Compound & Symmetry & System & Theory & Volume [Å³ per atom] & experimental value \\
\hline
alpha-quartz SiO2 & P3221 & at 3 GPa & vdW-DF2 & 12 & SiO2 (P3221) at ambient pressure: volume = 13.03 Å³/atom (diffraction) \\
NaZr2BiTe2 & R-3m & - & PET-OMAD-S (machine-learned potential) & 27 & - \\